First-principles data

Q: What does r²SCAN give for Ba3Ge3O12Y2 in Ia-3d, No. 230?
A: The V/N is 15.3 Å³/atom.

Task: estimate the a hydrogen-like model (on r²SCAN's band mass) result for sodium replacing strontium in Bi2O2S3Sr2 in C2/m, No. 12 (remark: a hydrogen-like estimate).
Answer: deepest defect transition level, from the nearer of the VBM and CBM 0.01 eV and acceptor level above the VBM 0.01 eV

Q: What does SCAN give for corundum-type V2O3 in R-3c?
A: The V/N is 10.0 Å³/atom.
In the lab, it shows a volume of 9.86 Å³/atom (diffraction).

Task: estimate the r²SCAN+rVV10 result for RbTe20Y7 in C2221, No. 20.
Answer: V/N 31.9 Å³/atom

Task: estimate the HSE06 with spin-orbit coupling result for BeSiAs2 in Pmc21.
Answer: difference between the direct and fundamental band gaps (HSE06+SOC) 0.31 eV and HSE06 energy gap without minus with spin-orbit interaction 0.10 eV

Q: What does r²SCAN give for AlNbO4 in P3121 (no spin)?
A: The V/N is 18.1 Å³/atom.

Q: What does r²SCAN+rVV10 give for Te6Zr5 in P63/mmc, No. 194?
A: The exfoliation energy (E_exf) is 28.3 meV Å⁻² and the exfoliation energy excluding the vdW contribution is 8.4 meV Å⁻².

Q: What does r²SCAN give for B17Si3Ti10 in P-3m1, No. 164?
A: The surface energy for the energetically favored orientation and termination is 0.53 J/m^2, the work function ϕ of the energetically favoured termination of the easiest-to-form crystal face is 4.89 eV and the plan-view Si share of the lowest-surface-energy plane is 98 %.